{"formula": "Al2InP3", "sg": "Pmn21", "case": "at the lattice parameters of InAl2As3", "xc": "PBEsol", "theoretical smallest direct gap [eV]": 1.187}
{"formula": "Sr2Si3Al5", "sg": "P-4m2", "xc": "r²SCAN", "remark": "doubtful", "density of states within about 0.2 eV of the Fermi level [states/eV per atom]": 0.366}
{"formula": "Pd2BaGe", "sg": "R-3m", "xc": "SevenNet-l3i5 (machine-learned potential)", "elastic constant C44 [GPa]": 12.10, "Poisson's ratio (Hill average)": 0.374, "longitudinal speed of sound in a polycrystal [km/s]": 3.615, "transverse speed of sound in a polycrystal [km/s]": 1.621, "elastic Debye temperature [K]": 187.6}
{"formula": "In2HgSrGe", "sg": "I4mm", "case": "-2.4% biaxial strain parallel to (110), zero out-of-plane strain", "xc": "r²SCAN", "remark": "without LO-TO splitting", "highest zone-center phonon frequency [cm-1]": 206}
{"formula": "Hg5SeTe4", "sg": "R3m", "xc": "r²SCAN", "volume [Å³/atom]": 34.3}
{"formula": "TaRhIr2", "sg": "P4/mmm", "xc": "HSE06", "remark": "doubtful: it includes the strain energy of another functional's geometry", "formation energy [eV/atom]": -0.85}
{"formula": "Ru2MnHf", "sg": "P4/mmm", "xc": "PBEsol", "formation energy [eV/atom]": -0.29}
{"formula": "RbBC", "sg": "P63/mmc", "xc": "r²SCAN", "theoretical smallest direct gap [eV]": 0.710}
{"formula": "FeSi2", "sg": "Fm-3m", "case": "+1% biaxial strain in the (111) plane", "xc": "r²SCAN", "lattice constant a [Å]": 5.359, "density [g/cm³]": 4.837, "mean distance to the nearest neighbour [Å]": 2.315, "shortest distance from Fe to its first shell of neighbours [Å]": 2.315, "longest distance from Fe to its first shell of neighbours [Å]": 2.322, "strain normal to the (111) plane [%]": -1.152, "experimental value": "unstrained FeSi2 (Cmce): density = 4.74 g/cm³; unstrained FeSi2 (γ, cubic CaF2 type, Fm-3m): a = 5.43 Å (metastable phase)"}
{"formula": "Sn5Se3Te2", "sg": "Immm", "xc": "WC", "lowest optical phonon at the zone centre (negative if imaginary) [cm⁻¹]": -40.48}
{"formula": "NiPtB2", "sg": "Pmn21", "xc": "PBEsol", "volume [Å³/atom]": 9.5}
{"formula": "ZnCaO2", "sg": "I41/amd", "xc": "r²SCAN", "remark": "doubtful", "hole mass (harmonic mean over directions) [m_e]": 1.169}
{"formula": "Sc4As3Se", "sg": "Cmmm", "xc": "HSE06", "remark": "without LO-TO splitting", "highest zone-center phonon frequency [cm-1]": 280}
{"formula": "TaNb3Mo4", "sg": "Pmmm", "xc": "SCAN+rVV10", "volume [Å³/atom]": 16.5}
{"formula": "scheelite-type WPbO4", "case": "C2/c symmetry prior to optimization", "xc": "r²SCAN", "volume [Å³/atom]": 15.1, "experimental value": "volume = 14.89 Å³/atom (diffraction)"}
{"formula": "AlSc2K3Sb3H3", "sg": "R3", "case": "at the lattice parameters of Rb3Sc2AlSb3H3", "xc": "PBEsol", "theoretical band gap [eV]": 1.50}
{"formula": "PtV5", "sg": "P-1", "xc": "r²SCAN", "volume [Å³/atom]": 13.4}
{"formula": "hexagonal diamond Si", "sg": "P63/mmc", "case": "+2% biaxial strain parallel to (11-20), zero out-of-plane strain", "xc": "PET-OMAD-S (machine-learned potential)", "energy relative to the unstrained cell [meV/atom]": 10.30, "mean in-plane stress, positive in tension [GPa]": 3.992}
{"formula": "SnBa4SiTe8", "sg": "Pm", "xc": "MACE-MPA-0 (machine-learned potential)", "formation energy [eV/atom]": -1.09}
{"formula": "Al2GaBN4", "sg": "I-4", "case": "at 4 GPa", "xc": "PBEsol", "lowest optical phonon at the zone centre (negative if imaginary) [cm⁻¹]": 284.9, "mean lattice thermal conductivity at 300 K [W/(m K)]": 77.96, "lattice thermal conductivity across the c axis at 300 K [W/(m K)]": 81.22, "lattice thermal conductivity along the c axis at 300 K [W/(m K)]": 71.44, "mean lattice thermal conductivity at 300 K with a single isotope of each element [W/(m K)]": 83.16}
{"formula": "Heusler NbCo2Al", "sg": "Fm-3m", "case": "+1.6% biaxial strain in the (001) plane", "xc": "r²SCAN", "density of states within about 0.2 eV of the Fermi level [states/eV per atom]": 0.214, "mean Fermi velocity [10⁵ m/s]": 4.476, "spin polarisation near the Fermi level [%]": 99.94, "largest spin moment on one atom [μB]": 1.201, "energy relative to the unstrained cell [meV/atom]": 6.604, "mean in-plane stress, positive in tension [GPa]": 5.026, "experimental value": "unstrained NbCo2Al (Fm-3m): ordered moment = 0.67 μB (for Co)"}
{"formula": "NbZrC2", "sg": "R3m", "xc": "HSE06", "formation energy [eV/atom]": -0.58}
{"formula": "ZrTiPtSe6", "sg": "P3m1", "xc": "rVV10", "formation energy [eV/atom]": -0.90}
{"formula": "YScIn2N4", "sg": "P4mm", "xc": "SevenNet-l3i5+D3(BJ) (machine-learned potential)", "remark": "without LO-TO splitting", "highest zone-center phonon frequency [cm-1]": 595}
{"formula": "LaGeS", "sg": "P4/nmm", "xc": "HSE06", "theoretical band gap [eV]": 0.00}
{"formula": "CuRuHfSi2", "sg": "I-4m2", "xc": "HSE06", "volume [Å³/atom]": 14.5}
{"formula": "BiCu2LaO2Se2", "sg": "P4mm", "case": "under biaxial strain of +0.5% in the (100) plane", "xc": "MACE-MPA-0 (machine-learned potential)", "remark": "without LO-TO splitting", "highest zone-center phonon frequency [cm-1]": 375}
{"formula": "BiLuSr2O6", "sg": "Fm-3m", "xc": "SevenNet-l3i5+D3(BJ) (machine-learned potential)", "formation energy [eV/atom]": -2.50}
{"formula": "ZnHgMg2Se4", "sg": "R3m", "xc": "PBEsol", "bulk modulus [GPa]": 51}
{"formula": "RhAg4", "sg": "I4/m", "xc": "MS0", "theoretical band gap [eV]": 0.00}
{"formula": "Zn3HgSTe3", "sg": "Amm2", "xc": "r²SCAN", "remark": "without LO-TO splitting", "highest zone-center phonon frequency [cm-1]": 274}
{"formula": "VTa2Si2C5", "sg": "P3m1", "xc": "HSE06", "formation energy [eV/atom]": -0.03}